At the r²SCAN+D4 level, BaGa3Al4 (P4/mmm) shows a V/N of 20.7 A^3/atom. At the HSE06 level, Ru5NiAl6 (P4/mmm) shows a calculated bandgap energy of 0.00 eV. At the PET-MAD-S 1.6 (machine-learned potential) level, InGaAl4Sb6 (P3m1) (remark: without LO-TO splitting) shows an ω_max(Γ) of 323 1/cm. At the r2SCAN level, Ni2SnSb (P-6m2) shows a ρph(300 K) in the ab plane of 6.346 μΩ·cm, a c-axis ρe-ph at 300 K of 14.62 μΩ·cm, an e-ph coupling constant of 0.266 and an electron mean free path at 300 K of 13.40 nm. At the r2SCAN level, Sr3Ti2SnO9 (P-3m1) (under uniaxial strain of -2.4% in the [11-20] direction) shows a calculated bandgap energy of 2.96 eV. According to r2SCAN, CsZnAs (P-6m2) has a crystal density of 4.929 g/cm^3, a ⟨dNN⟩ of 2.912 Å, a length of lattice vector a of 4.247 Å, a c-axis length of 5.892 Å and a mean As-site bond distance (CN = 3) of 2.452 Å. According to PBEsol, Au2AgCu2Sn (P-4m2) has a lowest zone-center optical phonon frequency (negative if imaginary) of 55.51 1/cm. According to MGGAC, CaBiO3 (R3) has a harmonic mean of the directional hole effective masses of 2.100 m₀. At the r2SCAN level, Nb2Se5 (C2/m) (remark: doubtful: it relaxed to a cell whose proportions differ from the given one's by over 8%) shows a harmonic mean of the directional hole effective masses of 0.878 m₀. According to LDA, Ag2PtF6 (R-3) (remark: doubtful: it relaxed to a cell whose proportions differ from the given one's by over 8%) has a bulk modulus K of 50 GPa. According to PBEsol, CaO (Pm-3m) has a static dielectric constant ε0 of 67.2. In the lab, CaO (Fm-3m) shows a static permittivity of 11.1 (infrared dielectric response). At the vdW-DF2 level, Cs2Li2HfSe4 (C222) shows a V/N of 33.9 A^3/atom. According to r2SCAN, cinnabar-type cadmium telluride (under uniaxial strain of +0.5% in the [1-100] direction) has a length of lattice vector a of 4.577 Å, a c-axis length of 10.45 Å, a crystal density of 6.326 g/cm^3, a ⟨dNN⟩ of 2.871 Å, a shortest center-to-vertex distance in the Cd coordination polyhedron of 2.870 Å and a d_max from Cd to its first coordination shell of 2.875 Å. In experiments on unstrained CdTe (F-43m), the density is 5.86 g/cm³ (300 K). According to r2SCAN, Be3Cd3S5Se (P3m1) has a harmonic mean of the directional hole effective masses of 0.641 m₀. At the LDA level, Ca3NbVO8 (Cm) shows a V/N of 13.2 A^3/atom. According to LDA (VWN), K2ScH5 (P4/mmm) has a harmonic mean of the directional hole effective masses of 2.533 m₀. At the PET-MAD-S 1.6 (machine-learned potential) level, Ti2SiN (P63/mmc) shows an elastic constant C44 of 150.4 GPa, a Poisson's ratio (Voigt–Reuss–Hill average) of 0.244, a polycrystalline longitudinal elastic wave velocity vl of 8.152 km/s, a polycrystalline transverse sound velocity of 4.742 km/s and a Debye temperature from elastic wave velocities of 676.7 K. According to PBEsol on HSE06 bands with spin–orbit coupling, h-BN (P63/mmc) (+2.4% uniaxial strain along [1-100]) has an isotropic average of the electron mobility at T = 300 K of 47.76 cm2/V·s, a μn (∥ stress, 300 K) of 116.2 cm2/V·s, an average electron mobility perpendicular to the stress at 300 K of 13.53 cm2/V·s, a directionally averaged hole mobility at 300 K of 102.2 cm2/V·s, a longitudinal hole mobility μh (along the stress, T = 300 K) of 98.89 cm2/V·s and an average μh normal to the stress axis at 300 K of 103.8 cm2/V·s. As measured, unstrained BN (hexagonal (h-BN), P63/mmc) has a hole mobility of 20 cm²/(V s). As measured, unstrained BN (hexagonal, P63/mmc) has an electron mobility of 50 cm²/(V s). According to r2SCAN, B2PSb (P-4m2) has a V/N of 14.7 A^3/atom. At the HSE06 level, Mg4ZnO5 (Immm) (-3% biaxial strain in the (010) plane) shows a calculated bandgap energy of 5.62 eV. At the r2SCAN level, YAuNi (Imma) shows a V/N of 18.0 A^3/atom. At the PET-OMAD-S (machine-learned potential) level, CaScAu2Ga2 (P-3m1) (on the lattice of SrScAu2Ga2) (remark: without LO-TO splitting) shows an ω_max(Γ) of 206 1/cm. At the r2SCAN level, Na3Li2InO4 (C2) (remark: doubtful) shows a harmonic mean of the directional hole effective masses of 1.653 m₀. According to LDA, Fe4CoNi (P2/m) has a net magnetic moment μ of 2.08 μB/atom. At the PET-OMAD-S (machine-learned potential) level, SnV2O6 (C2/c) (remark: without LO-TO splitting) shows an ω_max(Γ) of 874 1/cm. At the HSE06+D3 level, AuC2N3 (Cmcm) shows a calculated minimum direct band gap of 3.803 eV. According to r2SCAN, AgTeO3 (P21/m) has a length of lattice vector a of 5.484 Å, a lattice parameter b of 7.414 Å, a c-axis length of 6.939 Å, a crystal density of 6.808 g/cm^3, a ⟨dNN⟩ of 1.984 Å and a β angle of the conventional unit cell of 101.4 deg. At the r2SCAN level, ZrNbSn2Sb2 (P4mm) shows a lowest zone-center optical phonon frequency (negative if imaginary) of 81.79 1/cm. At the HSE06 level, L12 ZrIr3 (remark: without LO-TO splitting) shows an ω_max(Γ) of 209 1/cm. According to SevenNet-l3i5 (machine-learned potential), MgHg4O5 (I4/m) has a formation energy of -0.63 eV/atom. At the PBEsol level, BaCu4As2 (Cmmm) (+2.4% biaxial strain in the (100) plane, other dimensions held) shows a lowest zone-center optical phonon frequency (negative if imaginary) of 15.51 1/cm. According to optPBE-vdW, CaTlInBr2Cl2 (Cm) has a conduction-band effective mass of 0.61 m₀.